Simulation summary

- TaSi₂(101̄0) surface in P6₄22, hexagonal, outer planes as cut: Si/Si2/Ta/Si2 at depths of 0.0/0.7/1.3/2.0 Å: RPBE//rev-vdW-DF2 (remark: not checked against measurements) workfunction 4.59 eV; vs observed: TaSi2 (P6222): work function 4.71 eV (298 K)
- Ru(011̄2) surface in P6₃/mmc, hexagonal, 15.8 Å slab, relaxed in the 1×1 cell, cut between atomic planes 0.53 Å apart: r2SCAN meta-GGA workfunction 4.59 eV; vs observed: Ru (hcp, P63/mmc): work function 4.8 eV (polycrystal)
- NiAl in Pm3̄m, cubic, (3 1̄ 1) face, unreconstructed, vicinal to Al-ended (100), second lowest-energy edge termination in PBEsol at midway chemical potentials, whose least coordinated atom is Al with 6 neighbours, stoichiometric: DFT (PBEsol) (remark: not checked against measurements) workfunction 3.96 eV
- Ni₂Al₃(101̄2) surface in P3̄m1, trigonal, outer planes as cut: AlNi/Al/AlNi/AlNi at depths of 0.0/0.7/1.5/2.0 Å, axes: 4.0 × 4.0 × 4.9 Å: RPBE//rev-vdW-DF2 (remark: not checked against measurements) workfunction 3.52 eV
- NbAl3 in I4/mmm, (211) surface, outer planes as cut: Al/Al/Al/Nb at depths of 0.0/0.4/0.8/1.3 Å, axes: 3.8 × 3.8 × 8.6 Å: RPBE//rev-vdW-DF2 (remark: not checked against measurements) workfunction 4.07 eV
- CoSi(100) surface in P2₁3, cubic, outer planes as cut: Si/Co/Co/Si at depths of 0.0/0.1/1.3/1.4 Å: rev-vdW-DF2 (remark: not checked against measurements) workfunction 4.87 eV; vs observed: CoSi (P213): work function 4.87 eV (polycrystal)
- VAl₃(110) surface in I4/mmm, tetragonal, outer planes as cut: Al2/AlV/Al2/AlV at depths of 0.0/1.3/2.7/4.0 Å, axes: 3.8 × 3.8 × 8.3 Å: r2SCAN+rVV10//rev-vdW-DF2 (remark: not checked against measurements) workfunction 4.01 eV
- NiSi₂(221) surface in Fm3̄m, cubic, outer planes as cut: Ni/Si2/Ni/Si2 at depths of 0.0/0.5/0.9/1.4 Å: RPBE//rev-vdW-DF2 (remark: not checked against measurements) workfunction 4.57 eV; vs observed: NiSi2 (Fm-3m): work function 5.03 eV
- Co(0001) with 25% of its top-layer atoms replaced by Bi: r2SCAN+rVV10 (remark: the added element's arrangement is assumed) workfunction 4.08 eV
- IrSi(111) surface in Pnma, orthorhombic, outer planes as cut: Si/Ir/Ir/Si at depths of 0.0/0.8/1.1/1.9 Å, axes: 5.6 × 3.3 × 6.3 Å: RPBE//rev-vdW-DF2 (remark: not checked against measurements; the surface reconstructs far from this termination) workfunction 4.78 eV; vs observed: IrSi (Pnma): work function 5.08 eV (photoemission in UHV)
- Ir(701) surface in Fm3̄m, cubic, unreconstructed, vicinal to (100): DFT (PBEsol) (remark: not checked against measurements) workfunction 5.49 eV; vs observed: Ir (fcc, Fm-3m): work function 5.27 eV (298 K)
- Rh₂Si(101) surface in Pnma, orthorhombic, outer planes as cut: Rh/Rh/Si/Rh at depths of 0.0/0.2/0.5/0.8 Å, axes: 5.5 × 3.9 × 7.4 Å: optB88-vdW//rev-vdW-DF2 (remark: not checked against measurements) workfunction 4.99 eV
- MoSi₂(112) surface in I4/mmm, tetragonal, outer planes as cut: Si/Mo/Si/Si at depths of 0.0/0.6/1.3/2.0 Å, axes: 3.2 × 3.2 × 7.9 Å: rev-vdW-DF2 (remark: not checked against measurements) workfunction 4.93 eV; vs observed: MoSi2 (I4/mmm): work function 4.73 eV
- NiSi(101) surface in Pnma, orthorhombic, outer planes as cut: Si/Si/Si/Ni at depths of 0.0/0.7/1.4/1.5 Å, axes: 5.2 × 3.4 × 5.6 Å: rev-vdW-DF2 (remark: not checked against measurements) workfunction 5.07 eV; vs observed: NiSi (Pnma): work function 4.82 eV
- Cu(111) with 25% of its top-layer atoms replaced by Ga: r2SCAN+rVV10 (remark: the added element's arrangement is assumed) workfunction 4.85 eV
- β-Mo₂N (001) surface without adsorbates: PBEsol on r2SCAN+rVV10 geometries workfunction 3.91 eV
- RuAl(501) surface in Pm3̄m, cubic, unreconstructed, vicinal to Al-ended (100), second lowest-energy edge termination in PBEsol at midway chemical potentials, whose least coordinated atom is Al with 8 neighbours, with 0.5 fewer Al atoms per period than the crystal and its terraces would have: r2SCAN+rVV10 on rescaled PBEsol geometries (remark: not checked against measurements) workfunction 3.77 eV
- PtAl2 in Fm-3m, (331) surface, outer planes as cut: Pt/Al/Al/Pt at depths of 0.0/0.3/1.0/1.4 Å: RPBE//rev-vdW-DF2 (remark: not checked against measurements) workfunction 4.26 eV
- ScSi(021) surface in Cmcm, orthorhombic, outer planes as cut: Sc/Si/Si/Sc at depths of 0.0/1.1/1.6/2.8 Å, axes: 4.0 × 9.9 × 3.7 Å: rev-vdW-DF2 (remark: not checked against measurements) workfunction 2.75 eV
- ZrSi2 in Cmcm, (011) surface, outer planes as cut: Si2/Zr/Si/Si at depths of 0.0/0.5/0.7/1.1 Å, axes: 3.7 × 14.8 × 3.7 Å: optB88-vdW//rev-vdW-DF2 (remark: not checked against measurements; the surface reconstructs far from this termination) workfunction 4.61 eV; vs observed: ZrSi2 (Cmcm): work function 3.95 eV
- CuAl₂(100) surface in I4/mcm, tetragonal, outer planes as cut: Cu2/Al2/Al2/Cu2 at depths of 0.0/1.0/2.1/3.0 Å, axes: 6.0 × 6.0 × 4.9 Å: rev-vdW-DF2 (remark: not checked against measurements) workfunction 4.51 eV
- PdAl in P213, (201) surface, outer planes as cut: Al/Al/Pd/Pd at depths of 0.0/0.3/0.5/0.7 Å: rev-vdW-DF2 (remark: not checked against measurements) workfunction 4.61 eV
- TiN in Fm-3m, (311) surface, 15.3 Å slab, with a stepped cut in a cell of 5.18 × 5.98 Å at 107°: r2SCAN meta-GGA (remark: r2SCAN probably overstates the clean faces' magnetism) workfunction 3.80 eV; vs observed: TiN (Fm-3m): work function 4.7 eV
- CoSi2, (113) surface, fluorite structure, unreconstructed, terrace ending in a whole Si-Co-Si layer, vicinal to (111), lowest-energy edge termination in PBEsol at midway chemical potentials, whose least coordinated atom is Si with 5 neighbours, with 1 more Si atom per period than the crystal and its terraces would have: r2SCAN+rVV10 on rescaled PBEsol geometries (remark: not checked against measurements) workfunction 4.82 eV